{"formula": "InClF₂", "sg": "C222₁", "xc": "DFT-r2SCAN", "net magnetic moment μ [Bohr magnetons per atom]": 0.0}
{"formula": "Gd₇Cu₁₆MgO₃₂", "sg": "P1", "xc": "r2SCAN+U", "remark": "the magnetic order is undecided", "net magnetic moment μ [Bohr magnetons per atom]": 1.0}
{"formula": "BaIn₂SiSe₆", "sg": "I422", "xc": "HSE06+D3", "computed minimum vertical gap between the valence and conduction bands [eV]": 2.83, "computed band gap in the presence of spin-orbit coupling [eV]": 2.66, "ρ [g/cm³]": 4.95, "E_hull (compound itself excluded from the hull) [meV atom⁻¹]": 64}
{"formula": "NaHgVO₄", "sg": "Imma", "case": "compare: mixture", "xc": "PBEsol against the same mixture relaxed again", "E(compound) − E(competing-phase mixture) in PBEsol [meV atom⁻¹]": 50}
{"formula": "K₉HC₁₃O(OH)₈", "sg": "P-1", "xc": "DFT-HSE06", "computed minimum vertical gap between the valence and conduction bands [eV]": 0.63}
{"formula": "Ta₂O₅", "sg": "I4/mmm", "measured": "Ta2O5 (Pmmm): volume 12.73 Å³/atom (diffraction)", "xc": "r2SCAN+rVV10", "cell volume per atom [Å3/atom]": 18}
{"formula": "LaCo₄B", "sg": "P6/mmm", "case": "compare: mixture", "xc": "RPBE against the same mixture relaxed again", "E_RPBE(compound) − E_RPBE(competing-phase mixture) [meV atom⁻¹]": 38}
{"formula": "LiAgF4", "sg": "C2/c", "case": "(31-1) surface", "xc": "r2SCAN+rVV10", "specific surface energy [J/m2]": 0.5}
{"formula": "BeTe", "sg": "P4₂/mnm", "case": "(100) surface plane", "xc": "the study of adsorption in HSE06+D4 (starting from r2SCAN's structures)", "CO adsorption energy (HSE06+D4) [eV]": -0.74}
{"formula": "Zn₄(NH₂)(OH)₂F₅", "sg": "Pm", "case": "(001) surface plane", "xc": "DFT-r2SCAN", "specific surface energy [J/m2]": 0.3}
{"formula": "K₂Br", "sg": "P6₃/mmc", "case": "(10-15) surface plane", "xc": "r2SCAN+rVV10", "work function Φ [eV]": 2.2}
{"formula": "Li2Ga2TiGeO8", "sg": "R3", "xc": "DFT-r2SCAN", "incompressibility [GPa]": 82}
{"formula": "NiCo3Te8", "sg": "P2/m", "xc": "DFT-r2SCAN", "net magnetic moment μ [Bohr magnetons per atom]": 0.1}
{"formula": "CsRh10Al8Te2", "sg": "P4/mmm", "xc": "DFT-r2SCAN", "surface energy of the most stable facet and termination [J/m2]": 0.24, "electron work function for the energetically most favorable surface orientation and termination [eV]": 0.98}
{"formula": "ZnBeF4", "sg": "Pnma", "xc": "a hybrid's calculation of manganese's light (HSE06 ΔSCF on r2SCAN+U's structure, scaled to measurement)", "Mn²⁺ emission energy [eV]": 2.06}
{"formula": "Pt3Te8", "sg": "R-3", "xc": "DFT-r2SCAN", "computed band gap Eg [eV]": 0.0}
{"formula": "LaRhSe3", "sg": "Pnma", "xc": "the study of doping limits (r2SCAN+rVV10, against HSE06's band edges)", "p-type pinning energy relative to the VBM [eV]": -1.13, "depth of the n-type pinning level below the bottom of the conduction band [eV]": 0.02}
{"formula": "CaY4Sb4Te", "sg": "I4/mmm", "xc": "DFT-PBEsol", "formation energy [eV atom⁻¹]": -1.3}
{"formula": "Ac₃MgIr", "sg": "Cmcm", "xc": "r2SCAN+rVV10", "formation energy [eV atom⁻¹]": -0.3}
{"formula": "Sc₂Te", "sg": "Pnma", "xc": "DFT-r2SCAN", "incompressibility [GPa]": 73}
{"formula": "SnGeSi₈", "sg": "Cm", "xc": "DFT-r2SCAN", "cell volume per atom [Å3/atom]": 22}
{"formula": "Mg3B4", "sg": "R-3m", "xc": "revTPSS", "cell volume per atom [Å3/atom]": 11}
{"formula": "In₄SnSe₂S₆", "sg": "Cm", "case": "silver at an interstitial site", "xc": "r2SCAN+rVV10", "lattice volume expansion due to a single silver interstitial [Å³]": 20.3, "change in total magnetization of the cell upon insertion of one Ag atom [μ_B]": 0.00}
{"formula": "Cr₂Ti₂O₇", "sg": "P-1", "xc": "r2SCAN+U", "cell volume per atom [Å3/atom]": 10}